Calculated properties

Calculations on Pb$_2$HfTiO$_6$ (space group #123) with PBE0 yield a calculated band gap of 4.09 eV. Calculations on Ag5AuSn2 (space group Amm2) with LDA (remark: doubtful: it includes the strain energy of another functional's geometry) yield an E$_{form}$ of -0.05 eV per atom. With LDA, we obtain for alpha-Mg$_3$Sb$_2$ an elastic stiffness constant C$_{44}$ of 18.43 GPa, a Poisson's ratio (Voigt–Reuss–Hill average) of 0.308, a polycrystalline P-wave velocity of 4.265 km/s, a transverse wave speed c$_T$ in a polycrystalline solid of 2.246 km/s and an elastic-constant Debye temperature T$_D$ of 254.6 K. In the lab, Mg3Sb2 (P-3m1) shows a longitudinal speed of sound of 3.79 km/s, a transverse speed of sound of 1.98 km/s and a Debye temperature of 241 K (single crystal, calorimetric, T^3 term of low-temperature heat capacity). With PBEsol, we obtain for ScInAl2N4 (space group P4/mmm) an elastic stiffness constant C$_{33}$ of 363.2 GPa, an elastic stiffness constant C$_{44}$ of 185.9 GPa, a Poisson's ratio (Voigt–Reuss–Hill average) of 0.218, a polycrystalline P-wave velocity of 8.835 km/s, a transverse wave speed c$_T$ in a polycrystalline solid of 5.304 km/s and an elastic-constant Debye temperature T$_D$ of 801.7 K. Calculations on HfMoN$_2$ (space group #187) with r2SCAN yield an E$_{form}$ of -1.02 eV per atom. Calculations on ZrTi$_2$Mo$_2$N$_5$ (space group #12) (-3% biaxial strain in the (001) plane) with PET-OMat-S (machine-learned potential) yield a ΔE vs. the undeformed cell of 37.40 meV atom⁻¹ and an avg. in-plane stress (+ = tension) of -20.20 GPa. Calculations on Se (space group #12) with PET-OMAD-S (machine-learned potential) (remark: doubtful: it includes the strain energy of another functional's geometry) yield an energy relative to the P3121 phase of 90.63 meV atom⁻¹. With Stillinger-Weber (force field), we obtain for HgZn2SeTe2 (space group P3m1) (-3.6% biaxial strain in the (0001) plane) a V/N of 26.8 Å³ per atom. With SevenNet-0 (machine-learned potential), we obtain for FePtPd3Ni3 (space group P-4m2) (+2.25% shear strain between [001] and [100]) a ΔE vs. the undeformed cell of 1.452 meV atom⁻¹ and a shear stress component of 1.538 GPa. With LAK, we obtain for K$_2$RbBiCl$_6$ (space group #225) a V/N of 37.9 Å³ per atom. Calculations on FeCoPtNi (space group #47) with LDA yield a net magnetic moment μ of 1.33 μB/atom. Experimentally, Fe0.25Co0.25Ni0.25Pt0.25 (alloy, Fm-3m) has a saturation moment per atom of 1.456 μB (50 K, isothermal magnetization curve). Calculations on Mg2CdZn3Se6 (space group P3m1) (+1% biaxial strain in the (11-20) plane) with PBEsol yield a hole effective mass (harmonic mean over directions) of 0.377 m_0, a ΔE vs. the undeformed cell of 1.244 meV atom⁻¹ and an avg. in-plane stress (+ = tension) of 0.900 GPa. With PBEsol, we obtain for Mg$_2$ScSbO$_2$ (space group #139) (at 4 GPa) a lattice parameter a of 3.981 angstrom, a c of 10.83 angstrom, a volumetric mass density of 4.788 g cm⁻³, a mean nearest-neighbour (NN) spacing of 2.206 angstrom and a mean distance between the antimony site and the 4 closest atoms of 2.815 angstrom. With r2SCAN, we obtain for MgZnO2 (space group P-4m2) (+1.5% biaxial strain in the (001) plane, other dimensions held) (remark: without LO-TO splitting) an ω$_{max}$(Γ) of 517 1/cm. With PBE, we obtain for Co9SmGe4 (space group I4/mcm, #140) a lattice parameter a of 7.873 angstrom and a c of 11.81 angstrom. With r2SCAN, we obtain for Pb$_6$SeTe$_5$ (space group #10) a lattice parameter a of 7.930 angstrom, a cell parameter along the b axis of 4.580 angstrom, a c of 11.22 angstrom, a volumetric mass density of 7.988 g cm⁻³, a mean nearest-neighbour (NN) spacing of 3.207 angstrom and a conventional unit cell angle β of 90.00 degrees.